First-principles data

We ran r²SCAN+rVV10 on Ge2SSeTe2 (#6) and found that its lowest zone-center optical phonon frequency (negative if imaginary) is 42.65 cm⁻¹. We ran r²SCANh on scheelite-type CaMoO4 (I41/a) (+1% biaxial strain in the (110) plane, other dimensions held) and found that its theoretical VBM–CBM gap is 4.82 eV. Experiment gives unstrained CaMoO4 (tetragonal scheelite, I41/a) a band gap of 3.79 eV (powder, UV-vis diffuse reflectance). We ran AM05 on Cu3Au-type PtCu3 and found that its theoretical VBM–CBM gap is 0.00 eV. When PtCu3 (Pm-3m) is measured, the band gap is 0 eV (ordered L1_2, metallic, no gap). When NiSnSb (#31) is calculated with r²SCAN+rVV10, the mean atomic volume is 20.5 A^3/atom. We ran r²SCAN on niobia (Nb2O5) (#12) and found that its length of lattice vector a is 8.341 Å, its lattice parameter b is 6.783 Å, its density is 3.630 g/cc, its mean nearest-neighbor separation is 1.852 Å, its interaxial angle β in the conventional cell is 128.4 degrees and its shortest bond length from O to its first coordination sphere is 1.814 Å. In experiments on Nb2O5 (phase not stated), the density is 4.47 g/cm³. When YScCu2Ga2 (P-3m1) is calculated with SevenNet-0 (machine-learned potential) (remark: without LO-TO splitting), the highest Γ-point phonon frequency is 193 cm⁻¹. We ran Stillinger-Weber (force field) on Hg2Cd3S5 (R3m) (remark: without LO-TO splitting) and found that its highest Γ-point phonon frequency is 375 cm⁻¹. When scandium orthovanadate (ScVO4) (#13) is calculated with HSE, the theoretical direct gap Eg,dir is 3.533 eV. As measured, ScVO4 (I41/amd) has an optical gap of 3.49 eV (77 K, lowest band of the luminescence excitation spectrum). When zinc metatitanate (ZnTiO3) (#36) (+1.5% uniaxial strain along [010]) is calculated with r²SCAN, the energy relative to the unstrained structure is 1.190 meV atom⁻¹ and the σ (uniaxial, tension positive) is 2.422 GPa. We ran TPSS on YNiAs (#186) (on the lattice of YPdAs) and found that its electronic DOS in a window of about ±0.2 eV centered on the Fermi energy is 0.399 states/eV per atom. We ran r²SCAN+D3(BJ) on KNa2Sc3Se6 (#8) and found that its mh* (harmonic average over directions) is 0.448 m₀. We ran HSE on Mg5CdZn2O8 (P4/mmm) (at 2.5 GPa) and found that its theoretical direct gap Eg,dir is 4.340 eV. We ran PET-OMAD-S (machine-learned potential) on dititanium nitride (Ti2N) (#166) (remark: without LO-TO splitting) and found that its highest Γ-point phonon frequency is 617 cm⁻¹. We ran PET-MAD-S 1.6 (machine-learned potential) on NbRuBi (#216) and found that its Hill-averaged shear modulus GH is 49.49 GPa, its Young's modulus (Voigt–Reuss–Hill average) is 135.1 GPa, its C11 is 270.9 GPa, its C12 is 114.2 GPa, its C44 is 36.07 GPa and its Voigt-Reuss-Hill Poisson ratio ν_VRH is 0.365. We ran r²SCAN on Ti2CuIn (#123) (remark: without LO-TO splitting) and found that its highest Γ-point phonon frequency is 260 cm⁻¹. We ran SevenNet-0 (machine-learned potential) on Rb2LiYI6 (#225) (on the lattice of Cs2LiYI6) (remark: without LO-TO splitting) and found that its highest Γ-point phonon frequency is 149 cm⁻¹. We ran rigid-ion Morse (force field) on zinc(II) oxide (ZnO) (#186) and found that its mean atomic volume is 11.7 A^3/atom. We ran GGA-PBEsol on TiPdB (#164) and found that its formation energy per atom is -0.76 eV/atom. When hcp cadmium metal (-1.5% uniaxial strain along [11-20]) is calculated with r²SCAN (remark: without LO-TO splitting), the highest Γ-point phonon frequency is 87 cm⁻¹. We ran PBEsol+SOC on AlFeO3 (#38) (remark: not the ground state) and found that its theoretical VBM–CBM gap is 0.00 eV. When In2Ga2AsP2Sb (#3) (at 1.5 GPa) is calculated with HLE16, the theoretical direct gap Eg,dir is 0.491 eV. When rock salt titanium mononitride (#225) (+1.2% biaxial strain in the (111) plane) is calculated with HSE, the mean atomic volume is 9.5 A^3/atom. In experiments on unstrained TiN (Fm-3m), the volume is 9.51 Å³/atom (diffraction). We ran r²SCAN on Rh3Al (#194) and found that its mean atomic volume is 13.7 A^3/atom. When ZnCd4S2Se3 (R3m) (-1% biaxial strain in the (0001) plane) is calculated with HSE, the length of lattice vector a is 4.155 Å, the c is 52.32 Å, the density is 5.197 g/cc, the mean nearest-neighbor separation is 2.540 Å, the shortest bond length from Cd to its first coordination sphere is 2.533 Å and the distance from cadmium to the furthest atom in its first coordination sphere is 2.647 Å.